DFT results

Crystal; Space group; System; Functional; Remark; Highest Γ-point phonon frequency [cm⁻¹]; measured
CuHg2GaTe4; I-4; -; PET-OMat-S (machine-learned potential); without LO-TO splitting; 188; -
GaAlBiSb; Cc; -; DFT-PBEsol; without LO-TO splitting; 303; -
MgGeP2; I-42d; -; DFT-PBEsol; without LO-TO splitting; 380; -
RbHBrI; #6; in the CsHBrI lattice; DFT (r2SCAN); without LO-TO splitting; 1104; -
pyrite-type SiO2; -; external pressure of 3 GPa; PBE0; without LO-TO splitting; 851; SiO2 (rutile (stishovite), P42/mnm) at ambient pressure: highest zone-centre phonon 967 cm⁻¹ (Raman scattering)
GaAl2BaSi; #107; -; DFT-PBEsol; without LO-TO splitting; 310; -
In3AlPAs3; Pmm2; at 4 GPa; PET-MAD-S 1.6 (machine-learned potential); without LO-TO splitting; 411; -
Sn3GeS2Se6; #156; under biaxial strain of -1.6% in the (0001) plane; rVV10; without LO-TO splitting; 306; -
Zr2PdSb3; P-4m2; +3% biaxial strain in the (001) plane, other dimensions held; PET-OMat-S (machine-learned potential); without LO-TO splitting; 164; -
Al4Pd2Ir; #65; -; PET-OMat-S (machine-learned potential); without LO-TO splitting; 343; -
TiBaLi2O4; #121; -; DFT-PBEsol; without LO-TO splitting; 713; -
GaAlNi2; #123; in the Pd2AlGa lattice; PET-OMat-S (machine-learned potential); without LO-TO splitting; 190; -
NbAu3Te4; #215; -; DFT (r2SCAN); without LO-TO splitting; 226; -
AuCOBr; #59; -; rVV10; without LO-TO splitting; 2091; -
AlHBr; Immm; -; DFT-PBEsol; without LO-TO splitting; 4074; -
NiMn2Cr; #225; -; DFT (r2SCAN); without LO-TO splitting; 274; -
Mo2Ru3Ni; P3m1; -; DFT-PBEsol; without LO-TO splitting; 257; -
LuScB2O6; R-3; +1% uniaxial strain along [0001], other dimensions held; DFT-PBEsol; without LO-TO splitting; 1222; -
In5NP3As; #44; [100] axis strained uniaxially by -3%; DFT (r2SCAN); without LO-TO splitting; 418; -
wurtzite InAs; -; [0001] axis strained uniaxially by +0.8%; GFN1-xTB (tight binding); without LO-TO splitting; 231; InAs (P63mc): highest zone-centre phonon 217.2 cm⁻¹ (nanostructure, 78 K, Raman scattering)
α-CdSO4; #31; -; DFT-PBEsol; without LO-TO splitting; 1114; -
Ta2O5; Cmmm; at 6 GPa; DFT-PBEsol; without LO-TO splitting; 898; -
S; #67; external pressure of 8 GPa; r2SCAN+D3(BJ); without LO-TO splitting; 773; S (Fddd) at ambient pressure: highest zone-centre phonon 476.8 cm⁻¹ (vibrational spectroscopy below 20 K)
ScZr2ZnN; P4/mmm; -; DFT (LDA); without LO-TO splitting; 625; -